Computed values

1. Cu2MoNi (P4mm): HSE06 atomic volume 12.4 Å³ per atom
2. ordered AlP0.25As0.75 (Amm2): r2SCAN atomic volume 22.2 Å³ per atom
3. Pb2Sn2CdTe5 (P3m1): LDA atomic volume 32.2 Å³ per atom
4. Cd3HgSe2STe (Cm): LDA atomic volume 27.5 Å³ per atom
5. antiperovskite CNi3Zn: HSE06 atomic volume 10.4 Å³ per atom
6. Ag2BaF8Ti (P2/m): r2SCAN atomic volume 15.7 Å³ per atom
7. arsenopyrite-type iridium pernitride, ε_[100] = -1.5%, uniaxial: PET-OMat-S (machine-learned potential) atomic volume 9.3 Å³ per atom
8. IrRh7 (Fm-3m): HSE06 atomic volume 13.5 Å³ per atom
9. AgCdLa4Mg6 (Fmm2): PBEsol atomic volume 26.2 Å³ per atom
10. AuBa2 (C2/m): PET-MAD-S 1.6 (machine-learned potential) atomic volume 41.6 Å³ per atom
11. Ti4Mn (I4/m): r²SCAN+rVV10 atomic volume 15.5 Å³ per atom
12. Ti2Pd3Ag (P4mm): LAK atomic volume 16.6 Å³ per atom
13. AlAsGaN (P2221), -1% isotropic strain within the (010) plane: PET-OMat-S (machine-learned potential) atomic volume 16.4 Å³ per atom
14. ordered HfGeSe0.5S0.5 (P4mm): HISS atomic volume 17.9 Å³ per atom
15. dinickel germanide (P63/mmc): LDA atomic volume 11.2 Å³ per atom
16. Ga5In2P3Sb4 (R3m): r2SCAN atomic volume 26.7 Å³ per atom
17. post-perovskite calcium stannate: HSE06 atomic volume 12.2 Å³ per atom; vs observed: CaSnO3 (Pm-3m): volume = 10.97 Å³/atom (diffraction)
18. Au3PdZn4 (P4/mmm): r²SCAN+D3(BJ)-ATM+SOC atomic volume 15.0 Å³ per atom
19. alpha-magnesium, ε_[11-20] = -1.2%, uniaxial: CHGNet 0.3.0 (machine-learned potential) atomic volume 22.8 Å³ per atom; vs observed: unstrained Mg (P63/mmc): volume = 23.24 Å³/atom (diffraction)
20. ordered Mg1.5Zn0.5IrSi (P3m1): PET-OMat-S (machine-learned potential) atomic volume 16.4 Å³ per atom
21. cubic antiperovskite Ba3OSn: r2SCAN atomic volume 32.7 Å³ per atom; vs observed: volume = 32.34 Å³/atom (diffraction)
22. ordered Sc0.5In0.5N (R-3m): revTPSS atomic volume 12.1 Å³ per atom
23. ordered Cd0.4Hg0.6S0.2Te0.8 (Cm), ε_[010] = -2.4%, uniaxial: PBEsol atomic volume 32.0 Å³ per atom
24. IrRbS2 (R3m): HSE06 atomic volume 21.1 Å³ per atom